Crystal; Symmetry; System; Functional; Remark; Result; experiment
dicobalt nitride; Pbcn; neutral Co vacancy (V_Co), 24-atom host supercell, N-rich regime; PET-OMat-S (machine-learned potential); -; E_form 0.29 eV; -
MgTl₂SiSe₄; I4̄2m; -; DFT-r2SCAN; -; effective mass of electrons 0.31 m₀; -
Zr₅Cu₂In; I4/mmm; -; DFT-r2SCAN; -; average DOS within approximately ±0.4 eV of the Fermi level 0.875 states/eV per atom; -
ZnSn2; Fm-3m; -; DFT-HSE06; doubtful; average DOS within approximately ±0.4 eV of the Fermi level 0.269 states/eV per atom; -
Mg₂Cu₃Ga; P6₃/mmc; -; DFT-r2SCAN; -; formation energy from the elements -0.23 eV atom⁻¹; -
Sr₂SnS₃Se; Ama2; neutral Sn antisite on the Sr site (Sn_Sr) (7-fold site), 28 atoms per supercell, pure elements as reference; PET-OMat-S (machine-learned potential); -; E_form 3.58 eV; -
HfMoCr4; F-43m; neutral Cr vacancy, 24-atom cell, from the pure elements; AM05; doubtful: it includes the strain energy of another functional's geometry; E_form 2.83 eV; -
LaTaN2O; P21/m; -; MACE-MPA-0 (machine-learned potential); -; "shear modulus (VRH average) 34.00 GPa; polycrystalline Young's modulus (Hill) 92.87 GPa; Poisson's ratio from the Hill-averaged bulk and shear moduli 0.365; longitudinal wave speed cL in a polycrystal 4.863 km s⁻¹; shear sound speed (polycrystalline) 2.239 km s⁻¹; Debye temperature from elastic wave velocities 287.6 K"; -
Hf₄InC₂As; P6̄m2; -; BEEF-vdW; doubtful: it includes the strain energy of another functional's geometry; formation energy from the elements -0.83 eV atom⁻¹; -
Ag₆CdHg₂Sn₃S₆Se₆; P1; -; PET-OMAD-S (machine-learned potential); -; "shear sound speed (polycrystalline) 1.492 km s⁻¹; Debye temperature from elastic wave velocities 170.3 K"; -
Bi₃InSb₂Te₉; -; neutral Te vacancy (V_Te) (site 7 of 9) in a sheet, 30 atoms per supercell, pure elements as reference; r2SCAN+rVV10; doubtful: it includes the strain energy of another functional's geometry; E_form 1.47 eV; -
Cu₅AuSn₂; Amm2; As-for-Sn substitution (As_Sn) (site 2 of 2), doped with 25% arsenic; DFT-r2SCAN; doubtful; c 9.677 Å; -
AgPdPb8; C222; -; DFT-r2SCAN; -; "crystallographic density Dx 10.89 g cm⁻³; avg. NN distance rNN 2.908 Å; lattice parameter along the a axis 6.825 Å; length of lattice vector b 12.15 Å; c 6.881 Å; average distance d_avg from Pd to the 8 nearest atoms 2.901 Å"; -
HfMn₂Pt₉; P4/mmm; -; DFT-PBEsol; -; "average DOS within approximately ±0.4 eV of the Fermi level 0.702 states/eV per atom; spin polarization near EF 32.30 %; largest on-site spin moment 3.812 Bohr magnetons"; -
SrTe2; I4/mcm; (100) surface, 3.5 Å film; DFT-PBEsol; -; EA 3.72 eV; -
Bi₅SbS₄Te₅; P1; -; r2SCAN+D3(BJ); -; "calculated largest gap near EF 0.967 eV; calculated energy gap between occupied and unoccupied states 0.967 eV"; -
La₂ScGe₂(100) surface; P4/mbm; t_film = 11.2 Å; DFT (LDA); -; average DOS within approximately ±0.2 eV of the Fermi level 0.963 states/eV per atom; -
Pt₃Au₂Cu₄(100) surface; C2/m; t_film = 8.0 Å; DFT-r2SCAN; -; work function 4.85 eV; -
Ti₁₀Sn₇(112̄0) surface; P3̄1m; t_film = 8.1 Å; DFT-PBEsol; -; work function 4.08 eV; -
NbPtS₂Se₂; Pm; -; optB88-vdW; -; average DOS within approximately ±0.2 eV of the Fermi level 0.530 states/eV per atom; -
NbAl8; C2/m; middle pair; DFT-r2SCAN; -; d_min(Nb–Nb) 3.674 Å; -
MgCd₅Te₆; P4̄m2; neutral native Cd interstitial (Cdᵢ), 24 atoms per supercell, pure elements as reference; DFT (LDA); doubtful; E_form 1.56 eV; -
alpha-tellurium dioxide; -; -; DFT-PBEsol; -; "lattice parameter along the a axis 4.812 Å; c 7.455 Å; crystallographic density Dx 6.140 g cm⁻³; average distance d_avg from Te to the 4 nearest atoms 2.013 Å"; a = 4.808, c = 7.612 Å (X-ray diffraction), density 6 g/cm³ (paratellurite, 293 K)
Nb4CoPt3Ge4; Pm; -; DFT-PBEsol; -; "average DOS within approximately ±0.4 eV of the Fermi level 0.625 states/eV per atom; NbCoGe–NbPtGe mixing energy (Pnma endmembers as reference) -1.126 meV atom⁻¹"; -
ordered Mg₀.₅Cd₀.₂₅Zn₀.₂₅O; P4̄m2; neutral Zn antisite on the Cd site (Zn_Cd), 32-atom host supercell; DFT-HSE06; -; "mean outward relaxation of the nearest neighbours around the defect -0.167 Å; greatest distance moved by any host atom 0.168 Å"; -
Ti₆VSb₂; P6̄2m; Sn-for-Sb substitution (Sn_Sb), 1 in every 6 substituted; DFT-r2SCAN; -; "lattice parameter along the a axis 7.293 Å; c 3.508 Å; average bond length at the dopant site (9 nearest neighbors) 2.862 Å; change in average atomic volume 0.194 %"; -
Y₅Cu₄Ga; P4/mmm; -; DFT-PBEsol; -; calculated band gap Eg 0.00 eV; -
Mg₆CuGaO₈; P4/mmm; neutral Mg vacancy (V_Mg) (site 1 of 3), 32-atom host supercell; r2SCAN+D4; -; average DOS within approximately ±0.4 eV of the Fermi level 0.103 states/eV per atom; -
Zr₄PtGa(101) surface; P4/mcc; t_film = 8.4 Å; DFT-HSE06; -; calculated band gap Eg 0.00 eV; -
Sc₄As₃Se; Pm3̄m; P-for-Se substitution (P_Se), 1 in every 4 substituted; SG4; -; average DOS within approximately ±0.4 eV of the Fermi level 0.238 states/eV per atom; -
Ir₂CuO₆; P4₂/mnm; -; DFT (LDA); -; average DOS within approximately ±0.4 eV of the Fermi level 0.668 states/eV per atom; -
Hf₃NbMo₂N₆; R3; neutral N vacancy (V_N) (site 1 of 2), 48 atoms per supercell, pure elements as reference; DFT-HSE06; doubtful: it includes the strain energy of another functional's geometry; E_form 3.46 eV; -